r2SCAN+rVV10 run on SrBaAs2 (space group P-62m) (remark: without LO-TO splitting) finished: top zone-centre optical mode = 234 cm^-1
r2SCAN+rVV10 run on HgCu2GeTeSe3 (space group Cm) (remark: without LO-TO splitting) finished: top zone-centre optical mode = 259 cm^-1
r2SCAN+rVV10 run on vanadium dioxyfluoride (space group Pnma) (remark: without LO-TO splitting) finished: top zone-centre optical mode = 1052 cm^-1
r2SCAN+U run on SnCoZnF6 (space group P312) (remark: has imaginary modes; without LO-TO splitting) finished: top zone-centre optical mode = 438 cm^-1
r2SCAN+rVV10 run on indium monosulfide (space group R-3m) (remark: without LO-TO splitting) finished: top zone-centre optical mode = 296 cm^-1 [lab value: InS (Pnnm): highest zone-centre phonon = 317.6 cm⁻¹ (single crystal, 300 K, Raman scattering)]
r2SCAN meta-GGA run on RuNb (space group P4/mmm) (remark: has imaginary modes; without LO-TO splitting) finished: top zone-centre optical mode = 147 cm^-1
r2SCAN meta-GGA run on Bi3Ba4NaO12 (space group Im-3m) (remark: has imaginary modes; without LO-TO splitting) finished: top zone-centre optical mode = 682 cm^-1
r2SCAN+rVV10 run on TeSO4 (space group C2/c) (remark: has imaginary modes; without LO-TO splitting) finished: top zone-centre optical mode = 1286 cm^-1
r2SCAN+rVV10 run on PtPS (space group Pbcn) (remark: has imaginary modes; without LO-TO splitting) finished: top zone-centre optical mode = 510 cm^-1
r2SCAN meta-GGA run on barium magnesium fluoride (space group Cmc21) (remark: without LO-TO splitting) finished: top zone-centre optical mode = 515 cm^-1
r2SCAN meta-GGA run on Rh2CaB2 (space group Fddd) (remark: without LO-TO splitting) finished: top zone-centre optical mode = 796 cm^-1
r2SCAN meta-GGA run on Mg14CuCaO16 (space group Pmmm) (remark: without LO-TO splitting) finished: top zone-centre optical mode = 657 cm^-1
r2SCAN meta-GGA run on B2 MnV (remark: without LO-TO splitting) finished: top zone-centre optical mode = 252 cm^-1
r2SCAN+rVV10 run on (NH4)2SrFe(CN)6 (space group P21/c) (remark: without LO-TO splitting) finished: top zone-centre optical mode = 3371 cm^-1
r2SCAN meta-GGA run on AgTlS (space group Pnma) (remark: without LO-TO splitting) finished: top zone-centre optical mode = 265 cm^-1
r2SCAN+rVV10 run on BaBi2O4 (space group C2/m) (remark: without LO-TO splitting) finished: top zone-centre optical mode = 662 cm^-1
r2SCAN+rVV10 run on BiCa2Ba2SbS (space group I4mm) (remark: without LO-TO splitting) finished: top zone-centre optical mode = 386 cm^-1
r2SCAN meta-GGA run on SnNdLi (space group P63mc) (remark: without LO-TO splitting) finished: top zone-centre optical mode = 403 cm^-1
r2SCAN meta-GGA run on CrYO4F (space group C2/m) (remark: without LO-TO splitting) finished: top zone-centre optical mode = 1009 cm^-1
r2SCAN meta-GGA run on thortveitite-type scandium pyrogermanate (remark: without LO-TO splitting) finished: top zone-centre optical mode = 1032 cm^-1
DFT (PBEsol) run on gadolinium aluminate perovskite (space group Pnma) (remark: without LO-TO splitting) finished: top zone-centre optical mode = 723 cm^-1
r2SCAN+U run on NiCaSi2O6 clinopyroxene (remark: without LO-TO splitting) finished: top zone-centre optical mode = 1047 cm^-1
r2SCAN meta-GGA run on IrBa3O6 (space group Fm-3m) (remark: has imaginary modes; without LO-TO splitting) finished: top zone-centre optical mode = 777 cm^-1
r2SCAN meta-GGA run on Zn6La2Sr (space group P6/mmm) (remark: has imaginary modes; without LO-TO splitting) finished: top zone-centre optical mode = 160 cm^-1